First-principles data

formula, symmetry, case, method, remark, result, experiment
Ru3Cu2Co7, "P3m1, #156", -, PET-OMat-S (machine-learned potential), -, frequency of the lowest Γ-point optical mode (negative values denote imaginary frequencies) 33.57 1/cm, -
CsBi2NbSe6, C2/m, -, r2SCANh, -, calculated minimum direct energy gap 1.296 eV, -
Rh8CuNi, P4/mmm, at 16 GPa, r2SCAN+rVV10, -, density of states N(E) averaged over approximately EF ± 0.2 eV 1.195 states/eV per atom, -
Rh2Ga2Sn, P-3m1, -, PET-OMat-S (machine-learned potential), -, bulk elastic modulus 119 GPa, -
monoclinic AlNbO4, C2/m, +1.6% uniaxial strain along [010], r2SCAN, -, energy relative to the unstrained structure 2.516 meV per atom; tension-positive uniaxial stress 4.480 GPa, -
epsilon-Ni3N, -, "+3% biaxial strain in (10-10), no Poisson relaxation", HSE06, -, calculated band gap 0.0 eV, -
Zr2Sn, P4/nmm, on the lattice of Zr2Ge, PET-MAD-S 1.6 (machine-learned potential), -, bulk elastic modulus 155 GPa, -
ordered Cd0.5Zn0.5Te, "Pna2_1, #33", uniaxial strain ε = -3.6% along [001], r2SCAN, -, mean atomic volume 31 A^3/atom, -
Al2SnI6, "R3, #146", lattice fixed to that of Ga2SnI6, HSE06+D3, -, calculated minimum direct energy gap 2.905 eV, -
Co5PdAl6, Cmmm, +0.5% uniaxial strain along [010], PBEsol, -, density of states N(E) averaged over approximately EF ± 0.4 eV 0.521 states/eV per atom; spin polarization ratio near the Fermi energy 16.95 %; highest spin moment of any atom 0.304 Bohr magnetons; energy relative to the unstrained structure 0.111 meV per atom; tension-positive uniaxial stress 0.817 GPa, -
IrPt12Ga3, "P4/mmm, #123", -, BEEF-vdW, "doubtful: a missing or small moment may come from starting with too little spin, or none", highest spin moment of any atom 0.000 Bohr magnetons, -
Zn3SeTe2, "C222, #21", "(001) biaxial strain, ε = -0.75%", HLE17, -, calculated minimum direct energy gap 0.969 eV, -
ZrNiAuSi2, "I-4m2, #119", lattice fixed to that of ZrNiCuSi2, HSE06, -, bulk elastic modulus 253 GPa, -
MgHg2S2Se, "C2, #5", -, AK13, -, mh* (harmonic average over directions) 0.986 mₑ, -
KGaGeO4, "I-4, #82", uniaxial strain ε = -2% along [110], PBEsol, -, energy relative to the unstrained structure 1.339 meV per atom; tension-positive uniaxial stress -1.204 GPa, -
C4H12F4O2S2Sn2, "P-1, #2", at 4.5 GPa, rVV10, -, mh* (harmonic average over directions) 3.240 mₑ, -
β-Li3PO4, -, -, HSE06, -, calculated minimum direct energy gap 7.959 eV, "Li3PO4 (Pnma): optical gap 8.37 eV (single crystal, 78 K, optical absorption edge at K = 100 cm-1)"
Ta2W3, "R-3m, #166", -, LAK, -, density of states N(E) averaged over approximately EF ± 0.2 eV 0.586 states/eV per atom, -
Ta5Hf4Ni, P4/mmm, -, PBEsol, without LO-TO splitting, highest-frequency Γ mode without LO–TO splitting 156 1/cm, -
CdIn2SiO6, R3, R3 order with 38% unlike pairs, PBEsol, -, E_form -1.8 eV atom⁻¹, -
Cu6MgGe, "Cmmm, #65", ordered P4/mmm structure, HSE06, -, density of states N(E) averaged over approximately EF ± 0.4 eV 0.220 states/eV per atom, -
Nb4Fe5Ge, P4/mmm, -, MS-B86bl, -, net spin moment 0.5 Bohr magnetons per atom, -
ordered Ge2ZnO2Br1.5Cl0.5, "P1, #1", at 4 GPa, GW (G0W0@HSE06), -, calculated band gap 3.5 eV, -
Ti7Cu, I4/mmm, -, PBEsol, -, E_form 0.0 eV atom⁻¹, -